Calculated properties

DFT (r2SCAN) gives Ti2SiO5 [I4_1/amd] a volumetric mass density of 3.64 g/cm³, an energy above the convex hull of competing phases of 18 meV/atom and an energy of cohesion of 6.62 eV per atom.
a learned potential, which relaxed it where DFT didn't predicts that LaMn6GaGe5 [R3m] has a MLFF-relaxed volume of 15.93 Å³ per atom, a formation energy after relaxation with a machine-learned potential only of -0.211 eV per atom and an energy relative to competing phases after MLIP-only relaxation of 109 meV/atom.
DFT (r2SCAN) gives YCoGe [Pnma] a volumetric mass density of 6.83 g/cm³, an energy above the convex hull of competing phases of 26 meV/atom, an energy of cohesion of 4.87 eV per atom and a total DOS at the Fermi energy of 0.46 per eV per atom.
r²SCAN+rVV10 gives HgW2Se4 [Pmm2] a cell volume per atom of 25.2 Å³ per atom.
DFT-PBE gives NaNdTe2 [R-3m] a volumetric mass density of 5.17 g/cm³ and an energy above the convex hull of competing phases of -66 meV/atom.
r²SCAN+U+V gives InVF3 [Pm-3m] (element: V) an average linear-response Hubbard U (r2SCAN) of 5.77 eV and an average intersite interaction V with the ligands from r2SCAN linear-response theory of 1.06 eV.
hybrid DFT (HSE06) predicts that BaTbAgS3 [C2/m] (remark: 4f levels left out) has a calculated direct band gap of 1.82 eV.
r²SCAN+rVV10 gives Rb2ThBr6 [P-3m1] a volumetric mass density of 4.53 g/cm³, an energy above the convex hull of competing phases of 5 meV/atom and an energy of cohesion of 3.89 eV per atom.
DFT (r2SCAN) gives Sr6Ac2O9 [P-31m] a net magnetization of 0.00 μB per atom.
DFT-PBE gives Sc2O3 [C2/c] a volumetric mass density of 3.58 g/cm³, an energy above the convex hull of competing phases of 95 meV/atom and an energy of cohesion of 6.97 eV per atom. In experiments on Sc2O3 (Ia-3), the cohesive energy is 7.07 eV per atom (heats of formation). In experiments on Sc2O3 (cubic, Ia-3), the density is 3860 kg/m³.
DFT (r2SCAN) gives YHSe [P-6m2] a formation enthalpy of -1.66 eV per atom.
DFT-PBE predicts that half-Heusler MnPdSb has a net magnetization of 1.36 μB per atom. Experiment gives it a net moment of 1.32 μB/atom.
DFT (r2SCAN) predicts that Ni12Al [R-3] has a cell volume per atom of 10.7 Å³ per atom.
r²SCAN+U gives KPdVF6 [R3] a formation enthalpy of -2.58 eV per atom.
r²SCAN+rVV10 predicts that SBr2 [I-42d] has a net magnetization of 0.00 μB per atom.
a search for the first decomposition (r²SCAN), in part estimated by learned potentials gives LiTlCd2O4 [Cm] (remark: the crystal is unstable) a ΔE for O2 release of 0.32 eV per molecule.
DFT (r2SCAN) gives Tb2Ru2CuSi [C2/m] a cell volume per atom of 17.0 Å³ per atom.
r²SCAN+U gives Cr2B2O5 [P-1] a largest atom-resolved magnetic moment of 3.13 μB, a magnetic polarization J of 0.00 T and an energy gain of the FM state over the most stable alternative spin configuration of -20 meV per magnetic atom.
RPBE gives WFe4Al3 [Im-3m] (compare: mixture) a GGA-RPBE energy gap of 0.00 eV.
DFT (r2SCAN) gives CeB6 [Pm-3m] a volumetric mass density of 4.84 g/cm³, an energy above the convex hull of competing phases of -75 meV/atom and an energy of cohesion of 6.46 eV per atom. Measurements on it find a density of 4.87 g/cm³ (cubic).
r²SCAN+U predicts that Rb2MnPtF6 [I4/mmm] has a formation enthalpy of -2.47 eV per atom.
r²SCAN+rVV10 predicts that CuVCl3 [P6_3/m] has a calculated energy band gap of 2.38 eV.
DFT (r2SCAN) gives BaBiBS4 [C2/m] an energy liberated on incorporation of O2 of 6.51 eV per molecule and a first-step O2 uptake by mass of 4.3 %.
r²SCAN+rVV10 predicts that SnGeSeS [P6_3mc] has a net magnetization of 0.00 μB per atom.
DFT (r2SCAN) gives Cu2SiTe3 [Cc] a net magnetization of 0.00 μB per atom.
DFT-PBE gives antiperovskite Sc3PbB a volumetric mass density of 5.70 g/cm³, an energy above the convex hull of competing phases of -21 meV/atom, an energy of cohesion of 4.84 eV per atom and a total DOS at the Fermi energy of 0.28 per eV per atom.
DFT (r2SCAN) predicts that Cs3BAs2 [C2/c] has a formation enthalpy of -0.54 eV per atom.
DFT-PBE gives rhombohedral Cr2Se3 [R-3] a volumetric mass density of 5.74 g/cm³, an energy above the convex hull of competing phases of -13 meV/atom, an energy of cohesion of 3.75 eV per atom and a total DOS at the Fermi energy of 0.03 per eV per atom. Experimentally, Cr2Se3 (M (monoclinic, I2/m), C2/m) has a density of 5.84 g/cm³ (X-ray density). Experimentally, Cr2Se3 (phase not stated) has a cohesive energy of 3.47 eV per atom (heats of formation).
r²SCAN+rVV10 predicts that Pb2PO3F3 [Cc] has a net magnetization of 0.00 μB per atom.
DFT (r2SCAN) predicts that MnCrO(AsO4) [C2/c] has a calculated energy band gap of 0.69 eV.
hybrid DFT (HSE06) gives Sr2C2S [Cmme] a calculated energy band gap of 2.76 eV.
DFT (r2SCAN) gives BaAg2TiSe4 [Ama2] a formation enthalpy of -1.13 eV per atom.